First-principles data

1. GaB4AsSb4 in Cm, -2.4% biaxial strain in the (001) plane: PBEsol cell volume per atom 18.2 Å^3/atom
2. tetragonal CuSbN₂ in I-42d: PBEsol+D3 second-order elastic constant C44 49.30 GPa, ν (Hill average) 0.382, speed of sound (longitudinal, polycrystalline) 5.255 km/s, transverse elastic wave velocity in the polycrystal 2.295 km/s, elastic Debye temperature θ_D 326.1 K
3. orthorhombic SnGe₅Pb₂ in Pmm2, under uniaxial strain of -0.75% in the [001] direction: HSE06 density of states within about 0.2 eV of the Fermi energy 0.085 states/eV per atom
4. cubic CoBaNaH₆ in F-43m, under +2.25% shear between [110] and [001]: vdW-DF2 strain energy 0.213 meV per atom, shearing stress 0.231 GPa
5. Cs3NbO4 in Imm2, +1.5% biaxial strain in the (001) plane: PBEsol strain energy 1.197 meV per atom, mean in-plane stress σ_∥ (positive = tensile) 0.618 GPa
6. tetragonal Bi₂O₂Se in I4/mmm, under uniaxial strain of -0.8% in the [100] direction: HLE17 harmonic mean of the directional hole effective masses 0.563 m_e [measured: unstrained Bi2O2Se (I4/mmm): hole mass 2.41 m_e (single crystal, longitudinal, ARPES)]
7. BaMoF6 in R-3, +1.12% shear strain between [11-20] and [0001]: PBEsol mean nearest-neighbour distance 2.030 angstrom, minimum first-shell distance around F 1.955 angstrom, longest F bond length in the first coordination shell 1.958 angstrom
8. L12-ordered Pt₃Co, +2% (110) biaxial strain, out-of-plane dimension fixed: PBEsol mean nearest-neighbour distance 2.706 angstrom, minimum first-shell distance around Co 2.706 angstrom, longest Co bond length in the first coordination shell 2.760 angstrom